Formula; Symmetry; System; lab value; Theory; Remark; Result
TaVTe₄; #10; 2D sheet, thickness of 2 layers; -; MS2; -; "density of states within about 0.2 eV of the Fermi level 0.400 states/eV per atom; spin polarisation near the Fermi level 9.59 %; largest spin moment on one atom 1.558 μB"
Sn₂Ge₃Si₇; #156; Sb replacing Sn (Sb_{Sn}) (next to 4 Si), sublattice concentration 1/6; -; r2SCAN; -; substitution energy 0.59 eV
theta-CuAl₂(101); #140; 7.5 Å thin film; -; optB88-vdW; -; density of states within about 0.2 eV of the Fermi level 0.373 states/eV per atom
Nb₂TaZrN₄; #156; -; -; PBEsol; -; "density of states within about 0.2 eV of the Fermi level 0.204 states/eV per atom; shear modulus (Hill average) 200.7 GPa; Young's modulus (Hill average) 499.3 GPa; elastic constant C11 604.4 GPa; elastic constant C12 199.2 GPa; elastic constant C13 166.3 GPa"
Bi₂In₂CaSr₇; #42; -; -; r2SCAN; -; "density of states within about 0.4 eV of the Fermi level 0.630 states/eV per atom; energy of mixing from Ca4InBi and Sr4InBi in the P4mm structure -12.95 meV/atom"
CdRh₂La₂(100); #127; 3.8 Å thin film; -; MACE-MPA-0 (machine-learned potential); -; surface energy 0.81 J/m²
GeSSe; #156; 2D sheet, 1 layer thick; -; LDA; doubtful; work function 5.82 eV
SnSi5; Imm2; -; -; PBEsol; without LO-TO splitting; highest zone-center phonon frequency 497 cm⁻¹
GaInN₂(11-20); #156; 8.4 Å thin film; In0.5Ga0.5N (alloy, wurtzite, P63mc): band gap = 1.75 eV (film, 295 K, optical absorption); PBE+D3(BJ); -; calculated band gap 0.84 eV
fcc nickel(110); -; 18.4 Å thin film; -; RPBE; -; "density of states within about 0.2 eV of the Fermi level 1.673 states/eV per atom; spin polarisation near the Fermi level -81.59 %; largest spin moment on one atom 0.777 μB"
InTaS2Se2; P21/c; (001) surface, 9.5 Å film; -; PBEsol; -; ionization potential 4.75 eV
MgSr(110); #221; 14.8 Å thin film; -; PBE; -; "mean distance to the nearest neighbour 3.535 Å; distance between the film's outermost nuclei 11.88 Å; shortest distance between two atoms 3.466 Å"